Computed values

As measured, LiNbO3 (R3c) has a smallest direct gap of 4.12 eV (optical absorption). When LiNbO3 [P4mm] is calculated with vdW-DF3-opt2, the computed minimum direct energy gap is 2.626 eV. We ran DFT-HSE06 on ordered Cd0.5Zn0.5S0.25Se0.75 [R3m] and found that its computed minimum direct energy gap is 1.630 eV. We ran DFT-r2SCAN on Sr3Sc2O6 [I4/mmm] (with the lattice vectors of Sr3Al2O6) and found that its computed minimum direct energy gap is 2.933 eV. We ran DFT-HSE06 on Sr2Ca2Sb2S [I4/mmm] (with the lattice vectors of Sr2Ca2Bi2S) and found that its computed minimum direct energy gap is 1.724 eV. We ran DFT-HSE06 on CdSiF6 [R-3] (+1% biaxial strain parallel to (10-10)) and found that its computed minimum direct energy gap is 7.561 eV, its E_strained − E_unstrained is 0.512 meV/atom and its average in-plane stress (tensile positive) is 0.615 GPa. Measurements on BaZr0.5Sn0.5O3 (alloy, Pm-3m) find a band gap of 4.2 eV (UV-vis diffuse reflectance at room temperature). When Ba2ZrSnO6 [Fm-3m] is calculated with DFT-HSE06, the computed minimum direct energy gap is 5.987 eV. We ran vdW-DF3-opt2 on LiCuInAlTe4 [I-4] (+3% strain applied along the [110] axis) and found that its computed minimum direct energy gap is 1.066 eV. We ran HSE06+D3 on AsSeCl [P3m1] (at 2 gigapascals) and found that its computed minimum direct energy gap is 1.651 eV. In experiments on BaO (Fm-3m), the smallest direct gap is 3.98 eV (NaCl type, single crystal, 2 K, direct gap at X point). When rock-salt BaO is calculated with DFT (LDA), the computed minimum direct energy gap is 1.709 eV. When Ga2AlP2Sb [P3m1] (at 6 gigapascals) is calculated with HLE17, the computed minimum direct energy gap is 0.310 eV. We ran DFT-HSE06 on Hg3S2Se [P31m] and found that its computed minimum direct energy gap is 0.233 eV. When ordered GaP0.75As0.25 [Amm2] is calculated with DFT-PBEsol, the computed minimum direct energy gap is 1.257 eV. We ran AM05 on CsNaOsO4 [I-4] and found that its computed minimum direct energy gap is 1.186 eV. We ran DD-r2SCANH on ZnCN2 [I-42d] (-0.5% strain applied along the [110] axis) and found that its computed minimum direct energy gap is 6.541 eV. We ran DFT-PBEsol on BAl3P3As [Pmm2] and found that its computed minimum direct energy gap is 0.648 eV. We ran HSE12+SOC on Cu2CdGeS2Se2 [Fmm2] and found that its computed minimum direct energy gap is 1.523 eV.